C10F4N4S4 in P21/c
functional: PET-MAD-S 1.6+D3(BJ) (machine-learned potential)
V/N: 14.4 Å^3/atom

LuWF6 in Fm-3m
functional: DFT-PBEsol
V/N: 18.0 Å^3/atom

C2H8FN4O4P in Cc, -2.4% uniaxial strain along [001]
functional: r²SCAN+D3(BJ)
V/N: 9.0 Å^3/atom
lab value: unstrained C2H8FN4O4P (Cc): volume 9.40 Å³/atom (120 K, diffraction)

Ga3Al5N7As in P3m1
functional: vdW-DF2
V/N: 13.5 Å^3/atom

RuSi2 in P4/mmm
functional: DFT (r2SCAN)
V/N: 14.3 Å^3/atom

InGaAl10N10As2 in P1, +2% uniaxial strain along [100]
functional: DFT-PBEsol
V/N: 12.6 Å^3/atom

Pb2Si5C4Ge3 in R3m, at 1 GPa
functional: MACE-MPA-0 (machine-learned potential)
V/N: 16.5 Å^3/atom

MgH2 in Fm-3m
functional: hybrid DFT (HSE06)
V/N: 8.8 Å^3/atom
lab value: MgH2 (P42/mnm): volume 10.27 Å³/atom (diffraction)

As4Te3 in R-3m, +1.6% biaxial strain in the (0001) plane
functional: DFT-PBEsol
V/N: 25.3 Å^3/atom

InAlWO6 in P-31c, -1.2% biaxial strain in the (11-20) plane
functional: MACE-MPA-0+D3(BJ) (machine-learned potential)
V/N: 11.1 Å^3/atom

Pb4Ge7C5 in Pm, at 5 GPa
functional: DFT (r2SCAN)
V/N: 18.2 Å^3/atom

MgCo4In3 in P4/mmm
functional: rVV10
V/N: 15.0 Å^3/atom